formula; symmetry; system; method; remark; result; experiment
As; Pm-3m; -; RPBE+D3; doubtful; electronic DOS in a window of about ±0.2 eV centered on the Fermi energy 0.411 states/eV per atom; -
InAl2AsP2; Cm; -; r²SCAN+D3(BJ); -; theoretical bandgap 1.84 eV; -
wurtzite CdSe; -; -; DFT (PBE); -; "mass per unit volume 5.325 g/cm³; mean NN distance 2.685 Å; lattice parameter a 4.387 Å; cell length c 7.160 Å; average nearest-neighbor distance at the 4-coordinate Se site 2.686 Å"; density 5.74 g/cm³ (300 K), a = 4.298, c = 7.015 Å (wurtzite, 298 K)
antifluorite Li2S; Fm-3m; biaxial ε_∥ = +3.6%, (110) plane; revPBE+D3(BJ); -; mean atomic volume 14.7 Å³/atom; unstrained Li2S (Fm-3m): volume 15.62 Å³/atom (diffraction)
lanthanum lutetium aluminum oxide (LaLuAl2O6); P-3m1; in the unit cell of YLuAl2O6; DFT (PBE); -; "mean NN distance 1.920 Å; average nearest-neighbor distance at the 6-coordinate La site 2.322 Å"; -
Li8Te3O; Pm-3m; -; RPBE; -; harmonic average of the effective mass of holes over crystal directions 0.676 m_e; -
RuCo2Cu intermetallic; Cm; biaxial ε_∥ = +3%, (100) plane; DFT (PBE); doubtful; "distance from Cu to its farthest first-shell neighbor 2.700 Å; relative change in the (100) interplanar spacing -1.890 %"; -
thorium boride (ThB12); Fm-3m; -; PET-OMat-S (machine-learned potential); -; enthalpy of formation -0.24 eV atom⁻¹; -
alpha-Bi2SeO5; Aem2; +0.5% uniaxial strain along [001]; PBE+D3(BJ); -; electron effective mass m* 0.63 m_e; -
cadmium magnesium oxide (CdMg3O4); -; two-dimensional (2D) nanosheet; hybrid DFT (HSE06); doubtful; valence band maximum below the vacuum level 5.77 eV; -
sulphotsumoite (Bi3Te2S); -; biaxial ε_∥ = -1.6%, (0001) plane; PBE+D3(BJ); doubtful: the gap is so narrow that the bands may be crossed or inverted; theoretical bandgap 0.03 eV; -
ZrMoMnOs intermetallic; I-4m2; -; DFT-LDA; -; net spin moment 0.00 μ_B/atom; -
GeZn2O3; C2; -; MACE-MPA-0 (machine-learned potential); -; enthalpy of formation -1.37 eV atom⁻¹; -
CuSbH4; Cmmm; -; DFT-LDA; -; density of states at the Fermi level 0.210 states/eV per atom; -
aluminum gallium phosphide (AlGa5P6); Cm; biaxially strained by +2% in the (100) plane, cell otherwise fixed; DFT (PBE); -; "mean NN distance 2.398 Å; minimum distance from P to its nearest neighbors 2.393 Å; distance from P to its farthest first-shell neighbor 2.424 Å"; -
SiO2; P6222; -; rSCAN; doubtful: it includes the strain energy of another functional's geometry; energy difference ΔE with respect to the Pna21 phase 5.74 meV per atom; -